WOF3 (space group P212121) by r2SCAN+U => phonon cutoff frequency 939 cm^-1, maximum ω_LO(Γ) 939 cm^-1, average phonon frequency 329 cm^-1, θ_D (from mean phonon frequency) 631 K, max. phononic bandgap width 83 cm^-1, phonon zero-point energy E_ZP 61.2 meV/atom
ordered Hg0.5Zn0.5S (space group P-4m2) by r²SCAN => phonon cutoff frequency 316 cm^-1, maximum ω_LO(Γ) 307 cm^-1, average phonon frequency 178 cm^-1, θ_D (from mean phonon frequency) 341 K, max. phononic bandgap width 44 cm^-1, phonon zero-point energy E_ZP 33.1 meV/atom
ZrTiMoO6 (space group Pc) by r2SCAN+U => phonon cutoff frequency 784 cm^-1, average phonon frequency 366 cm^-1, θ_D (from mean phonon frequency) 703 K, max. phononic bandgap width 47 cm^-1, phonon zero-point energy E_ZP 68.1 meV/atom, specific heat capacity at constant volume c_V (T = 298 K) 0.515 J g⁻¹ K⁻¹
RbC2O2 (space group C2/m) by r²SCAN => phonon cutoff frequency 1799 cm^-1, average phonon frequency 553 cm^-1, θ_D (from mean phonon frequency) 1060 K, max. phononic bandgap width 411 cm^-1, phonon zero-point energy E_ZP 102.8 meV/atom, specific heat capacity at constant volume c_V (T = 298 K) 0.560 J g⁻¹ K⁻¹
ordered CuIn0.5Al0.5Se0.5S1.5 (space group P1) by r²SCAN => phonon cutoff frequency 447 cm^-1, maximum ω_LO(Γ) 447 cm^-1, average phonon frequency 205 cm^-1, θ_D (from mean phonon frequency) 393 K, max. phononic bandgap width 43 cm^-1, phonon zero-point energy E_ZP 38.1 meV/atom
Cs3Lu2Cl9 (space group R-3c) by r2SCAN+rVV10 => phonon cutoff frequency 300 cm^-1, maximum ω_LO(Γ) 298 cm^-1, average phonon frequency 128 cm^-1, θ_D (from mean phonon frequency) 245 K, max. phononic bandgap width 33 cm^-1, phonon zero-point energy E_ZP 23.8 meV/atom
BaHo2PdO5 (barium holmium palladium oxide) (space group P4/mbm) by r²SCAN => phonon cutoff frequency 719 cm^-1, average phonon frequency 282 cm^-1, θ_D (from mean phonon frequency) 540 K, max. phononic bandgap width 126 cm^-1, phonon zero-point energy E_ZP 52.4 meV/atom, specific heat capacity at constant volume c_V (T = 298 K) 0.286 J g⁻¹ K⁻¹
YWN3 (yttrium tungsten nitride) (space group C2/c) by r²SCAN => phonon cutoff frequency 1053 cm^-1, average phonon frequency 393 cm^-1, θ_D (from mean phonon frequency) 753 K, max. phononic bandgap width 209 cm^-1, phonon zero-point energy E_ZP 73.0 meV/atom, specific heat capacity at constant volume c_V (T = 298 K) 0.291 J g⁻¹ K⁻¹
SrY2O4 (strontium yttrium oxide) (space group Cmcm) by r²SCAN => phonon cutoff frequency 616 cm^-1, maximum ω_LO(Γ) 616 cm^-1, average phonon frequency 287 cm^-1, θ_D (from mean phonon frequency) 551 K, max. phononic bandgap width 0 cm^-1, phonon zero-point energy E_ZP 53.5 meV/atom [expt.: SrY2O4 (Pnma): Debye temperature = 471 K (polycrystal, from elastic constants, from room-temperature sound velocities, ultrasonic pulse-echo)]
AuNaO8S2 (space group P2_1/c) by r²SCAN => phonon cutoff frequency 1364 cm^-1, average phonon frequency 478 cm^-1, θ_D (from mean phonon frequency) 917 K, max. phononic bandgap width 168 cm^-1, phonon zero-point energy E_ZP 88.9 meV/atom, specific heat capacity at constant volume c_V (T = 298 K) 0.481 J g⁻¹ K⁻¹
γ-HZr by r²SCAN => phonon cutoff frequency 1330 cm^-1, average phonon frequency 690 cm^-1, θ_D (from mean phonon frequency) 1323 K, max. phononic bandgap width 884 cm^-1, phonon zero-point energy E_ZP 128.3 meV/atom, specific heat capacity at constant volume c_V (T = 298 K) 0.284 J g⁻¹ K⁻¹
NiTa2O6 (nickel tantalum oxide) (space group P4_2/mnm) by r2SCAN+U => phonon cutoff frequency 886 cm^-1, average phonon frequency 367 cm^-1, θ_D (from mean phonon frequency) 704 K, max. phononic bandgap width 14 cm^-1, phonon zero-point energy E_ZP 68.3 meV/atom, specific heat capacity at constant volume c_V (T = 298 K) 0.328 J g⁻¹ K⁻¹
Hf2Pt2InBi intermetallic (space group I-42d) by r²SCAN => phonon cutoff frequency 182 cm^-1, average phonon frequency 124 cm^-1, θ_D (from mean phonon frequency) 238 K, max. phononic bandgap width 0 cm^-1, phonon zero-point energy E_ZP 23.1 meV/atom, specific heat capacity at constant volume c_V (T = 298 K) 0.135 J g⁻¹ K⁻¹
PbTiO3 (lead titanium oxide) (space group P2_1/m) by r²SCAN => phonon cutoff frequency 868 cm^-1, maximum ω_LO(Γ) 868 cm^-1, average phonon frequency 321 cm^-1, θ_D (from mean phonon frequency) 616 K, max. phononic bandgap width 15 cm^-1, phonon zero-point energy E_ZP 59.7 meV/atom [expt.: PbTiO3 (P4mm): Debye temperature = 337 K (polycrystal, calorimetric, specific heat)]
Ta4Ni2N (tantalum nickel nitride) (space group Fd-3m) by r²SCAN => phonon cutoff frequency 611 cm^-1, average phonon frequency 222 cm^-1, θ_D (from mean phonon frequency) 425 K, max. phononic bandgap width 302 cm^-1, phonon zero-point energy E_ZP 41.2 meV/atom, specific heat capacity at constant volume c_V (T = 298 K) 0.181 J g⁻¹ K⁻¹
ordered ZnSn0.5Si0.5As2 (space group I-42m) by r²SCAN => phonon cutoff frequency 413 cm^-1, maximum ω_LO(Γ) 413 cm^-1, average phonon frequency 185 cm^-1, θ_D (from mean phonon frequency) 356 K, max. phononic bandgap width 106 cm^-1, phonon zero-point energy E_ZP 34.5 meV/atom
MnB4 (manganese boride) (space group Pnnm) by r²SCAN => phonon cutoff frequency 973 cm^-1, average phonon frequency 579 cm^-1, θ_D (from mean phonon frequency) 1111 K, max. phononic bandgap width 122 cm^-1, phonon zero-point energy E_ZP 107.7 meV/atom, specific heat capacity at constant volume c_V (T = 298 K) 0.702 J g⁻¹ K⁻¹ [expt.: MnB4 (monoclinic, P21/c): Debye temperature = 1095 K (calorimetric, thermal-relaxation calorimetry)]
HfNbO4 (hafnium niobium oxide) (space group P2_1/c) by r²SCAN (remark: has imaginary modes; may be too low, without LO-TO splitting) => phonon cutoff frequency 755 cm^-1
I6OSr4 (space group P6_3mc) by r2SCAN+rVV10 => phonon cutoff frequency 369 cm^-1, maximum ω_LO(Γ) 369 cm^-1, average phonon frequency 108 cm^-1, θ_D (from mean phonon frequency) 207 K, max. phononic bandgap width 149 cm^-1, phonon zero-point energy E_ZP 20.1 meV/atom
O2Si (space group P2_1/c) by r²SCAN => phonon cutoff frequency 1256 cm^-1, maximum ω_LO(Γ) 1256 cm^-1, average phonon frequency 565 cm^-1, θ_D (from mean phonon frequency) 1084 K, max. phononic bandgap width 242 cm^-1, phonon zero-point energy E_ZP 105.1 meV/atom [expt.: O2Si (alpha-quartz, P3121): Debye temperature = 572 K (single crystal, 298 K, from elastic constants)]
ordered Mg0.5Cd0.5Te (space group I-42d) by r2SCAN+rVV10 => phonon cutoff frequency 273 cm^-1, maximum ω_LO(Γ) 273 cm^-1, average phonon frequency 131 cm^-1, θ_D (from mean phonon frequency) 251 K, max. phononic bandgap width 82 cm^-1, phonon zero-point energy E_ZP 24.4 meV/atom
Cd3STe2 (space group P3m1) by r2SCAN+rVV10 => phonon cutoff frequency 284 cm^-1, maximum ω_LO(Γ) 284 cm^-1, average phonon frequency 121 cm^-1, θ_D (from mean phonon frequency) 233 K, max. phononic bandgap width 23 cm^-1, phonon zero-point energy E_ZP 22.6 meV/atom
double perovskite O6RuSr2Tm by r²SCAN => phonon cutoff frequency 775 cm^-1, average phonon frequency 306 cm^-1, θ_D (from mean phonon frequency) 587 K, max. phononic bandgap width 106 cm^-1, phonon zero-point energy E_ZP 57.0 meV/atom, specific heat capacity at constant volume c_V (T = 298 K) 0.374 J g⁻¹ K⁻¹
SrThBr6 (strontium thorium bromide) (space group Pmma) by r2SCAN+rVV10 => phonon cutoff frequency 188 cm^-1, maximum ω_LO(Γ) 188 cm^-1, average phonon frequency 108 cm^-1, θ_D (from mean phonon frequency) 206 K, max. phononic bandgap width 0 cm^-1, phonon zero-point energy E_ZP 20.0 meV/atom
BaSrPdF6 (barium strontium palladium fluoride) (space group Aea2) by r²SCAN => phonon cutoff frequency 566 cm^-1, maximum ω_LO(Γ) 566 cm^-1, average phonon frequency 222 cm^-1, θ_D (from mean phonon frequency) 427 K, max. phononic bandgap width 75 cm^-1, phonon zero-point energy E_ZP 41.3 meV/atom
Sr2AuN (strontium gold nitride) (space group Cmcm) by r²SCAN (remark: may be too low, without LO-TO splitting) => phonon cutoff frequency 413 cm^-1
GeMn2S4 (space group Pnma) by r²SCAN => phonon cutoff frequency 432 cm^-1, maximum ω_LO(Γ) 432 cm^-1, average phonon frequency 206 cm^-1, θ_D (from mean phonon frequency) 396 K, max. phononic bandgap width 64 cm^-1, phonon zero-point energy E_ZP 38.4 meV/atom
rock-salt AgF (space group Fm-3m) by r²SCAN (remark: has imaginary modes; may be too low, without LO-TO splitting) => phonon cutoff frequency 282 cm^-1
CuMg2(PO4)2 (space group P-1) by r²SCAN => phonon cutoff frequency 1200 cm^-1, maximum ω_LO(Γ) 1188 cm^-1, average phonon frequency 491 cm^-1, θ_D (from mean phonon frequency) 943 K, max. phononic bandgap width 272 cm^-1, phonon zero-point energy E_ZP 91.4 meV/atom
GeO2 (space group Cc) by r²SCAN => phonon cutoff frequency 1018 cm^-1, maximum ω_LO(Γ) 1018 cm^-1
K2O7Se2 (space group C2/c) by r²SCAN => phonon cutoff frequency 992 cm^-1, maximum ω_LO(Γ) 992 cm^-1, average phonon frequency 351 cm^-1, θ_D (from mean phonon frequency) 674 K, max. phononic bandgap width 198 cm^-1, phonon zero-point energy E_ZP 65.3 meV/atom
NbAu2 intermetallic (space group P6/mmm) by r²SCAN => phonon cutoff frequency 189 cm^-1, average phonon frequency 127 cm^-1, θ_D (from mean phonon frequency) 244 K, max. phononic bandgap width 0 cm^-1, phonon zero-point energy E_ZP 23.6 meV/atom, specific heat capacity at constant volume c_V (T = 298 K) 0.148 J g⁻¹ K⁻¹